aluminum nitride (AlN) (F-43m, cubic), +2.25% biaxial strain in the (111) plane by PET-MAD-S 1.6 (machine-learned potential) => volume 10.8 Å³ per atom [experiment: unstrained AlN (P63mc): volume = 10.43 Å³/atom (diffraction)]